Simulation summary

formula; space group; method; remark; formation energy from the elements [eV/atom]; expt.
GeSi5; Imm2; PET-OMat-S (machine-learned potential); -; 0.01; -
Al3SbAs2; Cmc21; PET-MAD-S 1.6 (machine-learned potential); -; -0.47; -
wurtzite BN; -; LDA; doubtful: it includes the strain energy of another functional's geometry; -1.54; formation enthalpy = -263.2 kJ/mol, or -1.364 eV/atom (powder, 298.15 K, fluorine bomb calorimetry)
PbSO3; Pnma; SevenNet-l3i5 (machine-learned potential); -; -1.30; formation enthalpy = -657 kJ/mol (298.15 K)